DFT results

Calculations on MgTe (magnesium telluride) (No. 216) with r2SCAN yield a low-frequency dielectric constant of 7.3. Experiment gives MgTe (β, wurtzite, P63mc) a static permittivity of 6.1.
Calculations on Al3Hf2Zr2 (No. 191) with PBEsol yield a bulk modulus B_0 of 116 GPa.
With LDA, we obtain for Ge4MoZr (No. 65) (on the lattice of WMoGe4) a DOS within ~0.2 eV of E_F of 0.365 states/eV per atom.
Calculations on C4NbSi3 (No. 8) with MACE-MPA-0 (machine-learned potential) yield an arithmetic mean of the Voigt and Reuss shear moduli of 97.84 GPa, a VRH Young's modulus of 250.0 GPa, a Poisson's ratio from the Hill-averaged bulk and shear moduli of 0.278, an isotropic aggregate V_P of 8.844 km s⁻¹, a S-wave velocity of the polycrystalline material of 4.908 km s⁻¹ and a θ_D from elastic constants of 720.9 K.
Calculations on Ag2InPt (No. 119) with SevenNet-0 (machine-learned potential) (remark: doubtful: it relaxed to a cell whose proportions differ from the given one's by over 8%) yield an elastic modulus C44 of 35.81 GPa, a Poisson's ratio from the Hill-averaged bulk and shear moduli of 0.412, an isotropic aggregate V_P of 3.462 km s⁻¹, a S-wave velocity of the polycrystalline material of 1.341 km s⁻¹ and a θ_D from elastic constants of 173.1 K.
Calculations on LiHSe (lithium hydrogen selenide) (No. 9) (+1.6% uniaxial strain along [001], other dimensions held) with HSE06 yield a calculated lowest direct bandgap of 3.869 eV, a strain energy of 0.471 meV per atom and a uniaxial stress (+ tensile, − compressive) of 0.505 GPa.
With rev-vdW-DF2, we obtain for orthorhombic InS (Pnnm) a frequency of the lowest Γ-point optical mode (negative values denote imaginary frequencies) of 37.35 cm⁻¹, a direction-averaged lattice contribution to the thermal conductivity at 300 K of 4.219 W/mK and a directionally averaged lattice thermal conductivity at 300 K without isotope scattering of 4.228 W/mK.
With HSE06, we obtain for β-cristobalite silica (No. 122) (-0.8% biaxial strain in the (001) plane) an average volume per atom of 15.3 A^3/atom. In experiments on unstrained SiO2 (P3121), the volume is 12.56 Å³/atom (diffraction).
Calculations on STeY2 (No. 194) with PET-MAD-S 1.6 (machine-learned potential) yield a bulk modulus B_0 of 71 GPa.
With rVV10, we obtain for Sn2SSeTe2 (P3m1) (+2% biaxial strain in the (0001) plane) (remark: doubtful: it relaxed to a cell whose proportions differ from the given one's by over 8%) an average volume per atom of 28.9 A^3/atom.
Calculations on Ca2CdPt2 (No. 12) with HSE06 yield a DOS within ~0.4 eV of E_F of 0.334 states/eV per atom.
Calculations on CsNaSe (P-6m2) with PET-OMAD-S (machine-learned potential) yield an arithmetic mean of the Voigt and Reuss shear moduli of 10.34 GPa, a VRH Young's modulus of 26.01 GPa, an elastic modulus C11 of 43.40 GPa, an elastic modulus C12 of 25.38 GPa, an elastic modulus C13 of -2.44 GPa and an elastic modulus C33 of 39.83 GPa.
Calculations on LaSbO4 (lanthanum orthoantimonate) (No. 88) with PBEsol yield a m_e* of 0.45 mₑ.
Calculations on SbScSnTe4 (No. 160) (-2% uniaxial strain along [0001]) with r2SCAN+rVV10 yield an average lateral strain of 0.479 %.
Calculations on AlCuRh2 (No. 99) with LDA yield a calculated E_gap of 0.00 eV.
With r2SCAN, we obtain for AlGaHgSe3Te (No. 1) a m_e* of 0.17 mₑ.